Computed values

1. orthorhombic W2ZrMoS8 [Pmm2]: GFN1-xTB (tight binding) (remark: doubtful: it relaxed to a cell whose proportions differ from the given one's by over 8%) volume per atom 18.2 Å³ per atom
2. monoclinic SiS2 [P21/c]: r²SCAN+D3(BJ) volume per atom 22.8 Å³ per atom [measured: SiS2 (I-42d): volume 21.34 Å³/atom (diffraction)]
3. Cd2HgSTe2 [I-4m2]: DFT (PBEsol) volume per atom 31.0 Å³ per atom
4. Ta2Nb2CrN5 [I4mm]: r2SCAN meta-GGA (remark: not the ground state) volume per atom 10.4 Å³ per atom
5. monoclinic K2W2O7 [P21/c]: DFT (PBEsol) volume per atom 14.6 Å³ per atom [measured: volume 14.36 Å³/atom (diffraction)]
6. triclinic MgIn2SeSTe2 [P1]: r2SCAN meta-GGA volume per atom 31.8 Å³ per atom
7. orthorhombic Fe3Ga [Cmcm]: DFT (PBEsol) volume per atom 11.6 Å³ per atom [measured: Fe3Ga (Pm-3m): volume 12.45 Å³/atom (diffraction)]
8. monoclinic Al2Ga4NP3As2 [Pm]: GFN1-xTB (tight binding) volume per atom 20.7 Å³ per atom
9. cubic MgYPdAg [F-43m]: MACE-MPA-0 (machine-learned potential) volume per atom 20.5 Å³ per atom
10. tetragonal LiBaSb [P4/nmm]: HSE06 hybrid DFT volume per atom 30.9 Å³ per atom [measured: LiBaSb (P63/mmc): volume 31.22 Å³/atom (293 K, diffraction)]
11. monoclinic W2S3Te [P2/m]: BEEF-vdW volume per atom 21.3 Å³ per atom
12. monoclinic HfZr2S2Te3Se [Cm]: r²SCAN+D3(BJ) volume per atom 28.1 Å³ per atom
13. tetragonal MgPt5Al2 [I4/mmm]: MACE-MPA-0 (machine-learned potential) volume per atom 15.1 Å³ per atom
14. monoclinic BaSr2Te3 [C2/c]: MACE-MPA-0 (machine-learned potential) volume per atom 40.0 Å³ per atom
15. rhombohedral AuCu5Sn6 [R-3]: MACE-MPA-0 (machine-learned potential) volume per atom 20.2 Å³ per atom
16. orthorhombic Cd2Pt2SiGe [Pmc21]: PET-OMAD-S (machine-learned potential) (remark: doubtful: it relaxed to a cell whose proportions differ from the given one's by over 8%) volume per atom 17.0 Å³ per atom
17. monoclinic TiMo2Si2Ge4 [C2]: PET-OMat-S (machine-learned potential) volume per atom 14.9 Å³ per atom
18. Tl2CO3 [C2/m]: r²SCAN+rVV10 volume per atom 17.1 Å³ per atom
19. Nb2Te [P4/nmm]: rVV10 volume per atom 22.4 Å³ per atom
20. WRu3SiGe [I4/mmm]: PET-OMat-S (machine-learned potential) volume per atom 13.8 Å³ per atom
21. monoclinic Zn2Hg3S2Te3 [Cm]: PET-OMat-S+D3(BJ) (machine-learned potential) volume per atom 28.4 Å³ per atom
22. CsRbCu2F6 [I422]: r2SCAN meta-GGA volume per atom 15.3 Å³ per atom
23. tetragonal Sc5Co4Ga [P4/mmm]: r2SCAN meta-GGA volume per atom 16.2 Å³ per atom
24. Cs2Tl3Cl5 [C2/m]: PET-OMat-S (machine-learned potential) volume per atom 39.0 Å³ per atom
25. monoclinic BiSe2 [C2/m]: SevenNet-0+D3(BJ) (machine-learned potential) volume per atom 26.5 Å³ per atom
26. triclinic Ag4CdHgSn2S4Se4 [P1]: PET-MAD-S 1.6 (machine-learned potential) volume per atom 26.2 Å³ per atom
27. monoclinic NbMo4PtAl2 [Pm]: r²SCAN+D3(BJ) volume per atom 15.3 Å³ per atom
28. monoclinic Mo2S2SeTe [C2/m]: rVV10 volume per atom 21.5 Å³ per atom
29. monoclinic Cs2PtIClBr2 [Pm]: r²SCAN+D3(BJ) volume per atom 40.9 Å³ per atom
30. HfZrO4 [I41/amd]: DFT (PBEsol) volume per atom 10.7 Å³ per atom
31. triclinic Ba4C2N4Br2ICl [P1]: r2SCAN meta-GGA volume per atom 27.2 Å³ per atom
32. Hg4Sr3ZnO8 [R-3m]: r2SCAN meta-GGA volume per atom 18.3 Å³ per atom